We ran r²SCAN on FeCo2Ir2 [#166] and found that its volume per atom is 12.7 Å3/atom.
When RbLiCrO4 [P31c] is calculated with r2SCAN+rVV10, the volume per atom is 16.0 Å3/atom. In the lab, RbLiCrO4 (P63) shows a volume of 16.92 Å³/atom (diffraction).
When lithium sulfide (Li2S) [#62] is calculated with r²SCAN, the volume per atom is 14.4 Å3/atom. In experiments on Li2S (Fm-3m), the volume is 15.62 Å³/atom (diffraction).
When TiTa3Ir4 [#123] is calculated with GGA-PBE, the volume per atom is 15.9 Å3/atom.